Calculated properties

According to SCAN, scheelite-type PbWO4 (I41/a) has a lattice constant a of 5.462 Å and a lattice constant c of 12.007 Å. As measured, it has a = 5.463, c = 12.055 Å (stolzite).

According to revPBE, CsCl-type TmCd (Pm3̄m) has a lattice constant a of 3.731 Å. Experiment gives TmCd (Pm-3m) a = 3.645 Å (diffraction).